Calculated properties

revTPSS gives tetragonal AgSc3As2Te2 (P-4m2) (with the lattice vectors of AgIn3As2Te2) a theoretical lowest direct bandgap of 1.037 eV.

DFT (PBEsol) gives cubic Ga (Pa-3) an atomic volume of 18.2 Å^3/atom. In experiments on Ga (Cmcm), the volume is 18.68 Å³/atom (257 K, diffraction).

r2SCAN+D3(BJ) gives rhombohedral As2S2Te (R3m) an effective mass of electrons of 0.15 m_0.

SevenNet-0 (machine-learned potential) gives LuTiTaO6 (P-31c) an atomic volume of 12.2 Å^3/atom.

DFT (r2SCAN) gives orthorhombic CdZrF6 (Cmme) a volumetric mass density of 5.238 g/cc, an average nearest-neighbor distance ⟨dNN⟩ of 2.105 Å, a unit cell dimension a of 7.533 Å, a b-axis lattice constant of 10.44 Å, a cell parameter along the c axis of 5.122 Å and an average distance from the Cd site to its 6 nearest neighbors of 2.291 Å.

DFT (PBEsol) predicts that L21 CrCo2Ge (-4.5% isotropic strain within the (110) plane) (remark: doubtful) has an E_strained − E_unstrained of 73.17 meV atom⁻¹.

DFT (r2SCAN) predicts that WTiO4 (I41md) (+2.4% biaxial strain in the (001) plane) has a strain along the (001) plane normal of -2.475 %.

PBEsol0 gives Ag2Al2STe3 (Pc) (P1 order with 42% unlike pairs) a theoretical band-gap energy of 2.40 eV.